Formula & Space group & System & Method & Result & measured \\
\hline
Ba$_{2}$MnZn$_{2}$F$_{10}$ & C2/m & - & r2SCAN meta-GGA & theoretical gap between occupied and unoccupied bands at the sampled k-points (may overestimate the band gap, reported as 0 below 0.1 eV) 3.09 eV & - \\
ZrTi$_{3}$Si$_{2}$Ge$_{2}$ & Pmm2 & 8 GPa & r2SCAN meta-GGA & average DOS within approximately ±0.2 eV of the Fermi level 0.500 states/eV per atom & - \\
ordered Mg$_{0.5}$Zn$_{0.5}$O & P$\bar{4}$m2 & (110) plane strained biaxially by -1.6% & r2SCAN meta-GGA & theoretical minimum direct band gap 2.497 eV & Mg0.5Zn0.5O (alloy, P63mc): band gap = 4.5 eV (film) \\
GeSi2N4 & R3m & -2.4% uniaxial strain along [1-100] & CHGNet 0.3.0 (machine-learned potential) & strain-induced change in total energy 5.369 meV atom⁻¹; uniaxial stress (tension positive) -7.869 GPa & - \\